Simulation summary

Be4FeSn (F-43m) / B1WC / computed smallest direct gap: 1.088 eV
Cs2KHTe2O8 (#12) / TASK / computed smallest direct gap: 4.667 eV
HfSe2I2 (#2) / revM06 / computed smallest direct gap: 3.696 eV
Y2GaAlN4 (#12) / r2SCAN / computed smallest direct gap: 2.138 eV
RbInS2 (#166) / HSE06 / computed smallest direct gap: 3.150 eV
N (nitrogen) (#20), at 1.5 GPa / MS1 / computed smallest direct gap: 8.076 eV; vs experiment: N2 (Pa-3): optical gap = 8.5 eV (film, 6 K, VUV absorption)
AuC6F5 (#63) / HSE06+D3(BJ) / computed smallest direct gap: 3.848 eV / median energy of the optical transitions: 6.657 eV
CsAlTe2 (Immm) / HSE06 / computed smallest direct gap: 2.911 eV
RbPbBi (#186) / evGW0@PBEsol / computed smallest direct gap: 0.484 eV
Hg3Zn3S2Se4 (Cm) / HSEsol / computed smallest direct gap: 0.979 eV
P2-sodium cobalt oxide (#194), +3% shear strain between [1-100] and [0001] / PBEsol (remark: doubtful: two programs disagree under PBEsol) / computed smallest direct gap: 0.976 eV
C8H20Cl4Se2Sn (#14), at 1 GPa / HSE06+D3(BJ) / computed smallest direct gap: 3.712 eV
AlSb2Se (#2), on the lattice of InSb2Se / HSE12s / computed smallest direct gap: 1.045 eV
C2H6Cl5SeTa (Cmc21) / PBEsol0+SOC / computed smallest direct gap: 3.902 eV
C8H7PO2 (#4) / rVV10 / computed smallest direct gap: 2.450 eV
Na2InBiI6 (#146), -0.5% biaxial strain in the (0001) plane / HSE06 / computed smallest direct gap: 2.247 eV / hole mass (harmonic mean over directions): 0.440 m_e / energy relative to the unstrained cell: 0.148 meV/atom / mean in-plane stress, positive in tension: -0.083 GPa